Computed values

PBE0+D3(BJ) predicts that ZrSiO₄ (zirconium silicate) [No. 14] (lattice fixed to that of GeSiO₄) has a calculated E_gap of 5.68 eV. Experiment gives unstrained ZrSiO4 (amorphous) a band gap of 6.0 eV.
PBEsol gives RuCoNiSi₆ (ruthenium cobalt nickel silicide) [No. 156] (under uniaxial strain of -1% in the [11̄00] direction) an electronic density of states near the Fermi level (within about 0.2 eV) of 0.348 states/eV per atom, a strain energy of 0.682 meV atom⁻¹ and a uniaxial stress (tension positive) of -1.536 GPa.
PBEsol predicts that a sheet of MoSeTe (strained +3% along both in-plane axes) (remark: doubtful) has a CBM depth below vacuum of 4.52 eV.
r2SCAN predicts that CdF2 [P42/mnm] has a frequency of the lowest Γ-point optical mode (negative values denote imaginary frequencies) of 15.56 cm^-1, an average high-frequency dielectric constant of 2.421, a mean long-wavelength refractive index of 1.556 and a refractive index difference n_e − n_o of 0.040. When CdF2 (Fm-3m) is measured, the electronic permittivity is 2.4. When CdF2 (fluorite, Fm-3m) is measured, the refractive index is 1.576 (single crystal, at 589 nm).
LDA predicts that WHfS3Te [P3m1] has an electronic density of states near the Fermi level (within about 0.2 eV) of 0.571 states/eV per atom.
PBEsol+D3 predicts that CdZnSe₂ (cadmium zinc selenide) [No. 156] has a bulk modulus B of 63 GPa.
PBEsol predicts that CdTiN2 [R-3m] (-0.8% biaxial strain in the (0001) plane) has a strain energy of 1.990 meV atom⁻¹ and a mean in-plane stress σ_∥ (positive = tensile) of -3.499 GPa.
PBE gives the Ta-Nb-W compound TaNbW₂ [No. 10] (biaxially strained by -2% in the (001) plane) an electronic density of states near the Fermi level (within about 0.2 eV) of 0.639 states/eV per atom.